{"compound": "NaNbO3", "space_group": "#221", "method": "SevenNet-0 (machine-learned potential)", "cell volume per atom [Å3/atom]": 13, "lab value": "volume = 12.24 Å³/atom (diffraction)"}
{"compound": "In3AlO6", "space_group": "#146", "system": "+2.4% biaxial strain parallel to (10-10)", "method": "MACE-MPA-0 (machine-learned potential)", "cell volume per atom [Å3/atom]": 12}
{"compound": "Mg3CdZn2O6", "space_group": "#8", "system": "+2.4% biaxial strain parallel to (001)", "method": "GGA-PBEsol", "cell volume per atom [Å3/atom]": 13}
{"compound": "TiO2", "space_group": "#154", "method": "PBE+U", "cell volume per atom [Å3/atom]": 21, "lab value": "TiO2 (P42/mnm): volume = 10.41 Å³/atom (diffraction)"}
{"compound": "Sn2C3", "space_group": "#160", "method": "DFT-LDA", "cell volume per atom [Å3/atom]": 14}
{"compound": "BaSrRu2O6", "space_group": "#38", "system": "+3% uniaxial deformation along [100]", "method": "GGA-PBE", "cell volume per atom [Å3/atom]": 13}
{"compound": "LiAgCSe3", "space_group": "Cc", "method": "GGA-PBEsol", "cell volume per atom [Å3/atom]": 21}
{"compound": "ZrNbC2", "space_group": "#166", "system": "+1.5% uniaxial deformation along [0001]", "method": "PET-MAD-S 1.6 (machine-learned potential)", "cell volume per atom [Å3/atom]": 12}